Simulation summary

When orthorhombic In2PtPd [#63] is calculated with a learned potential, on a structure that the potential relaxed and DFT didn't, the MLIP-relaxed volume (no DFT relaxation) is 17.77 Å^3/atom, the energy of formation ΔEf from a machine-learned interatomic potential at the geometry optimized with that potential rather than DFT is -0.534 eV per atom and the energy relative to competing phases from a machine-learning potential, on a geometry optimized with the potential but not with DFT is 47 meV/atom.
When Ag49GeBi29 [P3] is calculated with a learned potential, on a structure that the potential relaxed and DFT didn't, the MLIP-relaxed volume (no DFT relaxation) is 23.60 Å^3/atom, the energy of formation ΔEf from a machine-learned interatomic potential at the geometry optimized with that potential rather than DFT is 0.047 eV per atom and the energy relative to competing phases from a machine-learning potential, on a geometry optimized with the potential but not with DFT is 47 meV/atom.
When triclinic Fe7Bi7LuLaB16O48 [#2] is calculated with a learned potential, on a structure that the potential relaxed and DFT didn't, the MLIP-relaxed volume (no DFT relaxation) is 10.87 Å^3/atom, the energy of formation ΔEf from a machine-learned interatomic potential at the geometry optimized with that potential rather than DFT is -2.250 eV per atom and the energy relative to competing phases from a machine-learning potential, on a geometry optimized with the potential but not with DFT is 46 meV/atom.
When monoclinic Re2VCa2TlO12 [#15] is calculated with a learned potential, on a structure that the potential relaxed and DFT didn't, the MLIP-relaxed volume (no DFT relaxation) is 13.81 Å^3/atom, the energy of formation ΔEf from a machine-learned interatomic potential at the geometry optimized with that potential rather than DFT is -2.214 eV per atom and the energy relative to competing phases from a machine-learning potential, on a geometry optimized with the potential but not with DFT is 8 meV/atom.
We ran a learned potential, on a structure that the potential relaxed and DFT didn't on YAl3 [Pm-3m] and found that its MLIP-relaxed volume (no DFT relaxation) is 19.01 Å^3/atom, its energy of formation ΔEf from a machine-learned interatomic potential at the geometry optimized with that potential rather than DFT is -0.456 eV per atom and its energy relative to competing phases from a machine-learning potential, on a geometry optimized with the potential but not with DFT is 10 meV/atom. In the lab, YAl3 (P63/mmc) shows a formation enthalpy of -186 kJ/mol, or -0.481 eV per atom (give or take 0.019, at 298 K, by high-temperature Calvet calorimetry).
When monoclinic Co18Ge17B [#8] is calculated with a learned potential, on a structure that the potential relaxed and DFT didn't, the MLIP-relaxed volume (no DFT relaxation) is 13.36 Å^3/atom, the energy of formation ΔEf from a machine-learned interatomic potential at the geometry optimized with that potential rather than DFT is -0.181 eV per atom and the energy relative to competing phases from a machine-learning potential, on a geometry optimized with the potential but not with DFT is 51 meV/atom.
When Zr2Ti2N3 [P3121] is calculated with a learned potential, on a structure that the potential relaxed and DFT didn't, the MLIP-relaxed volume (no DFT relaxation) is 12.27 Å^3/atom, the energy of formation ΔEf from a machine-learned interatomic potential at the geometry optimized with that potential rather than DFT is -1.613 eV per atom and the energy relative to competing phases from a machine-learning potential, on a geometry optimized with the potential but not with DFT is 68 meV/atom.
When CsTiTaO5 [Pnma] is calculated with a learned potential, on a structure that the potential relaxed and DFT didn't, the MLIP-relaxed volume (no DFT relaxation) is 15.20 Å^3/atom, the energy of formation ΔEf from a machine-learned interatomic potential at the geometry optimized with that potential rather than DFT is -3.051 eV per atom and the energy relative to competing phases from a machine-learning potential, on a geometry optimized with the potential but not with DFT is -8 meV/atom.